Simulation summary

* AlGa₃As₄ (P3m1), ε_biax = +0.5% in the (0001) plane: SevenNet-0 (machine-learned potential) V/N 23.9 A^3/atom
* Ga₂NAs (Pmn2₁): DFT (PBEsol) V/N 16.2 A^3/atom
* CdSc₄As₄S (R3m): PET-OMat-S+D3(BJ) (machine-learned potential) V/N 27.2 A^3/atom
* PdCoNi₂ (P4/mmm): DFT (PBE) V/N 12.1 A^3/atom
* Al₃Ga (C2/m), ε_biax = +3% in the (001) plane: DFT (PBE) V/N 17.6 A^3/atom
* InCu₂GaO₄ (P3̄m1): MACE-MPA-0 (machine-learned potential) V/N 12.9 A^3/atom
* NiPtFe₂ (Pmmm), ε_biax = +1.6% in the (010) plane: EAM (force field) V/N 11.8 A^3/atom
* HfAg3 (P63/mmc): r2SCAN meta-GGA V/N 18.4 A^3/atom
* GeSi₃ (P4̄m2): DFT (PBEsol) V/N 20.6 A^3/atom
* Cu6Ir3Pt (P-6m2), +2.4% biaxial strain in the (0001) plane: PET-OMAD-S (machine-learned potential) V/N 13.2 A^3/atom
* PdS2 (Pbca), +1% biaxial strain in the (001) plane: PBE+D3(BJ) V/N 18.1 A^3/atom [measured: unstrained PdS2 (Pbca): volume 18.99 Å³/atom (diffraction)]
* rhombohedral Sb₂Se₃ (R3̄m): vdW-DF-cx V/N 27.6 A^3/atom [measured: Sb2Se3 (Pnma): volume 27.09 Å³/atom (diffraction)]